First-principles data

| Crystal | Space group | Case | Theory | Remark | Result | experiment |
|---|---|---|---|---|---|---|
| Ti3CN2 | Cmmm | - | PET-OMat-S (machine-learned potential) | - | enthalpy of formation -1.51 eV per atom | - |
| AsSSbTe₂ | - | freestanding sheet, -1.5% in-plane biaxial strain | AM05 | - | average electron effective mass 0.10 m₀ | - |
| Zr4SiO10 | R-3m | - | r2SCAN | - | average electron effective mass 2.34 m₀ | - |
| Ba₆Bi₅Mn | Pmmn, No. 59 | - | PBE | - | maximum local spin moment 3.850 μ_B | - |
| Cr₂MoO₉ | P4/mmm, No. 123 | under 2.5 GPa | PBEsol | - | change in cell volume -1.141 % | - |
| ordered GaTe₀.₅Se₀.₅ | P-6m2, No. 187 | - | GLLB-SC | - | average electron effective mass 0.09 m₀ | - |
| CoNiPd₂ | Pmm2, No. 25 | - | PBEsol | - | electronic density of states near the Fermi level (within about 0.2 eV) 1.067 states/eV per atom; mean magnitude of the group velocity on the Fermi surface 2.961 10⁵ m/s; spin polarization P close to the Fermi level -72.48 %; maximum local spin moment 1.933 μ_B | - |
| Co₃Ni₂Si₁₀ | I4/mmm, No. 139 | - | r2SCAN | - | enthalpy of formation -0.43 eV per atom | - |
| ordered Zr₀.₂₅Ti₀.₇₅Si₂ | Pmm2, No. 25 | - | PBE | doubtful: it includes the strain energy of another functional's geometry | enthalpy of formation -0.57 eV per atom | - |
| C₄SiTa₃ | P-43m, No. 215 | +1% axial strain in the [001] direction | CHGNet 0.3.0 (machine-learned potential) | - | average volume per atom 13.3 Å^3/atom | - |
| HfPtSe2Te2 | P3m1 | - | vdW-DF-cx | doubtful: it includes the strain energy of another functional's geometry | enthalpy of formation -0.69 eV per atom | - |
| AgCrO2 | C2/m | - | PBEsol | - | net magnetic moment μ 0.00 μ_B/atom | - |
| N₃TiWZr | P3m1, No. 156 | - | MACE-MPA-0 (machine-learned potential) | - | VRH shear modulus G 82.49 GPa; Young's modulus (Voigt–Reuss–Hill average) 224.2 GPa; C11 361.9 GPa; C12 211.6 GPa; C13 222.8 GPa; C33 347.4 GPa | - |
| GaPd₂ | P-62m, No. 189 | - | rev-vdW-DF2 | - | average volume per atom 15.0 Å^3/atom | GaPd2 (Pnma): volume 14.54 Å³/atom (diffraction) |
| N₅NbTi₂Zr₂ | Immm, No. 71 | +3% (100) biaxial strain | PBE | - | electronic density of states near the Fermi level (within about 0.2 eV) 0.402 states/eV per atom | - |
| HgSe₂Sn | P4/mmm, No. 123 | under 1.5 GPa | PBE | - | average volume per atom 25.2 Å^3/atom | - |